Computed values

## HgEu₃O (No. 221)
r²SCAN results
E_f: -1.5 eV atom⁻¹

## Nb₆NaSe₈ (No. 147)
r²SCAN results
E_f: -1.0 eV atom⁻¹

## antiperovskite AlLa₃N (No. 221)
r²SCAN results
E_f: -0.9 eV atom⁻¹

## Ca₇Na (No. 225)
r²SCAN results
E_f: 0.0 eV atom⁻¹

## ZnCrO₅As (No. 15)
r2SCAN+U results
E_f: -1.8 eV atom⁻¹

## SrH₂Cl₄ (No. 70)
r2SCAN+rVV10 results
E_f: -1.6 eV atom⁻¹

## wurtzite cadmium sulfide
r²SCAN results
E_f: -0.8 eV atom⁻¹
measured: formation enthalpy = -162 kJ/mol (α (hexagonal), 298 K)

## ordered K₁.₅Na₀.₅FeO₄ (No. 164)
r2SCAN+U results
E_f: -1.4 eV atom⁻¹

## wurtz-stannite CdAg₂SiS₄
HSE06 results
E_f: -0.6 eV atom⁻¹

## ZnLi₆Cl₈ (No. 225)
r²SCAN results
E_f: -1.9 eV atom⁻¹

## beta-barium tetraborate
r²SCAN results
E_f: -2.8 eV atom⁻¹

## YSb₃Se₆ (No. 11)
r2SCAN+rVV10 results
E_f: -0.7 eV atom⁻¹

## CuNaO (No. 139)
r²SCAN results
E_f: -1.1 eV atom⁻¹

## Hf₂CN (No. 166)
r²SCAN results
E_f: -1.6 eV atom⁻¹

## rhombohedral yttrium oxyfluoride (No. 166)
r²SCAN results
E_f: -4.2 eV atom⁻¹
measured: formation enthalpy = -1235 kJ/mol (powder, 298 K, oxide melt drop solution calorimetry)

## Ga₂Co₅Fe (No. 123)
r²SCAN results
E_f: -0.2 eV atom⁻¹

## RbTe₄ (No. 14)
r2SCAN+rVV10 results
E_f: -0.4 eV atom⁻¹

## enargite-type copper thiophosphate
r²SCAN results
E_f: -0.4 eV atom⁻¹

## CoRuGa (P63/mmc)
OFR2 results
E_f: 0.0 eV atom⁻¹

## cadmium pyroniobate (No. 227)
r²SCAN results
E_f: -2.4 eV atom⁻¹

## half-Heusler PdTiGe
r²SCAN results
E_f: -0.7 eV atom⁻¹

## CdSr₂As₂ (No. 36)
PBEsol results
E_f: -1.0 eV atom⁻¹

## Al₄HfC₄ (No. 164)
r²SCAN results
E_f: -0.4 eV atom⁻¹

## niobium tin carbide MAX phase
r²SCAN results
E_f: -0.5 eV atom⁻¹

## Fe8O9 (P1)
HSE06 results
E_f: -1.6 eV atom⁻¹

## aluminum sulfide (No. 9)
r2SCAN+rVV10 results
E_f: -1.2 eV atom⁻¹
measured: Al2S3 (P61): formation enthalpy = -1.5 eV/atom (298 K, combustion microbomb calorimetry)

## Fe₁₃Ge₂ (No. 12)
r²SCAN results
E_f: -0.1 eV atom⁻¹

## Ni₅Fe₇ (No. 12)
r²SCAN results
E_f: -0.1 eV atom⁻¹

## SnIrTe (P21/c)
r²SCAN results
E_f: -0.4 eV atom⁻¹

## Zn₂Ag₂Ca₃P₄ (No. 164)
r²SCAN results
E_f: -0.8 eV atom⁻¹

## GaCo₃Pr₃ (No. 63)
r²SCAN results
E_f: -0.1 eV atom⁻¹

## HgRbSb (No. 194)
r2SCAN+rVV10 results
E_f: -0.5 eV atom⁻¹